Computed values

Crystal & Space group & System & Theory & Remark & Calculated band gap [eV] & lab value \\
\hline
eskolaite (Cr2O3) & - & uniaxial strain ε = -1.5% along [0001] & DFT (PBEsol) & doubtful: the k-points may have missed a band edge, or a crossing of bands & 1.42 & unstrained Cr2O3 (R-3c): band gap = 3.35 eV \\
Co2FeSi & Fm-3m & - & r2SCAN meta-GGA & - & 0.00 & - \\
ZrSn3S8 & P-3m1 & lattice fixed to that of ZrSn3Se8 & HSE06 hybrid DFT & - & 1.72 & - \\
geikielite (MgTiO3) & - & - & HSEsol & - & 5.27 & band gap = 3.7 eV (298 K) \\
TaO2H & P4/mmm & - & DFT (PBEsol) & - & 1.22 & - \\
cinnabar-type HgSe & - & - & DFT-LDA & - & 0.60 & HgSe (F-43m): band gap = 0.0 eV (zero-gap material) \\
ScTaO4 & P2_1/c & -3.6% (001) biaxial strain & DFT (PBE) & - & 3.91 & - \\
K2TaNbO6 & Fm-3m & - & PW91 & - & 1.84 & KTa0.5Nb0.5O3 (alloy): band gap = 3.6 eV \\
InGaN2 & P-4m2 & +1.8% shear strain between [110] and [001] & HSE06@PBE & - & 1.33 & In0.5Ga0.5N (alloy, wurtzite, P63mc): band gap = 1.75 eV (film, 295 K, optical absorption) \\
monoclinic NaOH & P21/m & +3% uniaxial strain along [010], other dimensions held & GW (G₀W₀@PBE) & - & 5.79 & - \\
InScN2 & P-4m2 & - & DFT (PBEsol) & - & 1.26 & - \\
Sc2Ge2Te5 & P-3m1 & uniaxially strained by +3% along [1-100], zero transverse strain & LDA (VWN) & - & 0.69 & - \\
Ga3AlB2N6 & Cm & P = 5 GPa & HSE06@PBE & - & 4.24 & - \\
Cs2HgO2 & I4/mmm & - & PBE0@PBE & - & 4.29 & - \\
EuAu2Sn & Fm-3m & -1.2% (110) biaxial strain & DFT (PBEsol) & - & 0.00 & - \\
GeHfO4 & P2_1/m & - & DFT (PBEsol) & - & 4.03 & - \\